Computed values

Within r2SCAN, Ti$_{6}$IrZn (Pm$\bar{3}$) is found to have a density of 7.11 g/cm³, an energy above competing phases of 16 meV/atom, a cohesive energy of 4.95 eV/atom and a states at Fermi level of 0.75 per eV per atom.

Within HSE06, Sc$_{2}$Ti$_{2}$O$_{7}$ (C2/m) is found to have a calculated least direct gap of 5.67 eV, a density of 3.45 g/cm³ and an energy above competing phases of 0 meV/atom.

When ZrW2O8 (P213) is measured, the highest zone-centre phonon is 1030 cm⁻¹ (powder, 298 K, Raman). Within r2SCAN, ZrW$_{2}$O$_{8}$ (C2/m) (remark: relaxed again to a c axis 8% longer than its try's; without LO-TO splitting) is found to have a highest zone-center phonon of 1024 cm-1.

Within r2SCAN, MnCo$_{6}$Al$_{5}$ (P$\bar{3}$m1) is found to have a spin polarisation of the current, negative for the minority spin of 0.00 %, a lowest plasma frequency of any direction of 0.67 eV, a highest plasma frequency of any direction of 3.32 eV, a resistivity times mean free path of 22.5 10⁻¹⁶ Ω m², a resistivity times mean free path, along the best axis of 15.3 10⁻¹⁶ Ω m² and a resistivity times mean free path, along the worst axis of 461.9 10⁻¹⁶ Ω m².